formula  symmetry  observed  method  hydrostatic bulk modulus [GPa]
Ti2MnTe6  P-3m1, No. 164  -  r²SCAN+rVV10  26.1
La2NiPt4Si3  P-4m2  -  r2SCAN  152
InBi2SrO6  R3, No. 146  -  r2SCAN  109
GaCuPtNi  F-43m, No. 216  -  r2SCAN  196
rucklidgeite (Bi2PbTe4)  R-3m, No. 166  bulk modulus 41.5 GPa (powder, synchrotron X-ray diffraction in a diamond anvil cell)  r²SCAN+rVV10  32.0
Zn2V2O7  P-1  Zn2V2O7 (C2/c): bulk modulus 58 GPa (powder, synchrotron XRD under pressure)  r2SCAN  95.7
Cr2GeS4  Fd-3m  -  r2SCAN  55.6
Y4RhIr  C2/c  -  r2SCAN  65.4